DFT results

Al1 N7 Sc5 Y1 (space group #160) (-1% uniaxial deformation along [1-100]) was studied in HSE, where its V/N equals 11 Å^3/atom. Bi2 Pd1 Pt2 (space group #166) (+2% biaxial strain parallel to (0001)) was studied in r2SCAN+SOC, where its V/N equals 22 Å^3/atom. Within r²SCAN, Cd1 Hg1 Mg1 Se3 (space group #8) is found to have a V/N of 28 Å^3/atom. When Al2 Se4 Zn1 (I-4) is measured, the volume is 23.58 Å³/atom (diffraction). Al2 Se4 Zn1 (space group #111) was studied in HISS, where its V/N equals 24 Å^3/atom. Within GGA-PBEsol, Cu4 Ga2 Sc1 Zr1 (space group #187) is found to have a V/N of 15 Å^3/atom. Within r²SCAN, Ta1 Zn1 (space group #123) is found to have a V/N of 16 Å^3/atom. Ag1 Ga1 Sc1 (space group #187) (+0.75% uniaxial deformation along [1-100]) was studied in r²SCAN, where its V/N equals 18 Å^3/atom. Cl4 Pd1 Rb2 (space group #123) was studied in LAK, where its V/N equals 32 Å^3/atom. Within PET-OMAD-S+D3(BJ) (machine-learned potential), SnCl3 (space group C2/m) (at 4 GPa) (remark: doubtful: the cells may differ in a second way, such as a distortion that only some of them made, so their differences needn't come from the stated change) is found to have a V/N of 23 Å^3/atom. In1 O2 P1 (space group #166) was studied in SevenNet-l3i5 (machine-learned potential) (remark: doubtful: it relaxed to a cell whose proportions differ from the given one's by over 8%), where its V/N equals 15 Å^3/atom. Hf3ZrC2N2 (space group P4mm) was studied in HSE, where its V/N equals 12 Å^3/atom. Within GGA-PBEsol, Ca3 Pb1 Sn2 Te6 (space group #12) (-0.5% biaxial strain parallel to (001)) is found to have a V/N of 31 Å^3/atom. In the lab, unstrained PtS (P42/mmc) shows a volume of 18.36 Å³/atom (diffraction). PtS (space group P42/mmc) (-0.8% biaxial strain in the (110) plane) was studied in GFN1-xTB (tight binding) (remark: doubtful: it relaxed to a cell whose proportions differ from the given one's by over 8%), where its V/N equals 19 Å^3/atom. Co1 Mn1 (space group #221) was studied in HSE12 (remark: doubtful), where its V/N equals 15 Å^3/atom. Measurements on As2 Se3 (P21/c) find a volume of 25.62 Å³/atom (diffraction). As2 Se3 (space group #164) was studied in HSE06+D3, where its V/N equals 23 Å^3/atom. Within r2SCAN+D4, Ba1 O4 Sr1 (space group #65) is found to have a V/N of 15 Å^3/atom. Within PET-OMAD-S+D3(BJ) (machine-learned potential), CsLaIn2I6 (space group R3) (+1.6% biaxial strain in the (0001) plane) is found to have a V/N of 44 Å^3/atom. When InBr (Cmcm) is measured, the volume is 32.67 Å³/atom (diffraction). Within HSE, InBr (space group Fm-3m) is found to have a V/N of 38 Å^3/atom. In1 Pt5 Si1 (space group #123) was studied in r²SCAN, where its V/N equals 16 Å^3/atom. Within MACE-MPA-0 (machine-learned potential), Hf4PbGe (space group I422) is found to have a V/N of 21 Å^3/atom. Ag2 C4 K1 N4 Na1 (space group #10) was studied in GGA-PBEsol, where its V/N equals 20 Å^3/atom. Within LDA, Al2 As5 In3 (space group #160) (under an applied pressure of 3 GPa) is found to have a V/N of 24 Å^3/atom. Ag2 Cd1 Se3 Si1 Te1 (space group #8) (-1.5% biaxial strain parallel to (100)) was studied in r²SCAN, where its V/N equals 27 Å^3/atom. Within r²SCAN, Cd3 Pt2 (space group #164) is found to have a V/N of 20 Å^3/atom.